First-principles data

Calculations on CaZnCd2O4 [P-42m] with MACE-MPA-0 (machine-learned potential) yield a compression modulus of 89 GPa. Calculations on L12-ordered Cu3Ag with EAM (force field) yield a compression modulus of 146 GPa. Calculations on Ta2Nb2AsP3 [#8] with PET-OMAD-S (machine-learned potential) yield a compression modulus of 184 GPa. Calculations on Fe2SeTe [#187] with PET-OMat-S (machine-learned potential) yield a compression modulus of 60 GPa. Calculations on IrCoSi2 [#4] with GGA-PBEsol yield a compression modulus of 260 GPa. With PET-MAD-S 1.6 (machine-learned potential), we obtain for Tl2SrPbI6 [#12] a compression modulus of 16 GPa. Calculations on YSc2InN4 [P2/m] with GGA-PBEsol yield a compression modulus of 190 GPa. Calculations on PdNiGeSi [#11] with SevenNet-0 (machine-learned potential) yield a compression modulus of 138 GPa. Calculations on Sn3SiO8 [#3] with SevenNet-0+D3(BJ) (machine-learned potential) yield a compression modulus of 202 GPa. Calculations on TaSbO5 [#9] with MACE-MPA-0 (machine-learned potential) yield a compression modulus of 125 GPa. With SevenNet-0 (machine-learned potential), we obtain for Sn3Si5 [#6] a compression modulus of 56 GPa. With GFN1-xTB (tight binding), we obtain for rocksalt GeC a compression modulus of 171 GPa. Measurements on AgGaTe2 (I-42d) find a bulk modulus of 41.21 GPa (powder). Calculations on AgGaTe2 [I-42d] with GGA-PBEsol yield a compression modulus of 49 GPa. As measured, CdTe (F-43m) has a bulk modulus of 42.4 GPa. With Stillinger-Weber (force field), we obtain for CdTe a compression modulus of 43 GPa. With GGA-PBEsol, we obtain for Sc3In2N5 [#139] a compression modulus of 198 GPa. Calculations on Hg4ZnTe5 [#44] with Stillinger-Weber (force field) yield a compression modulus of 44 GPa.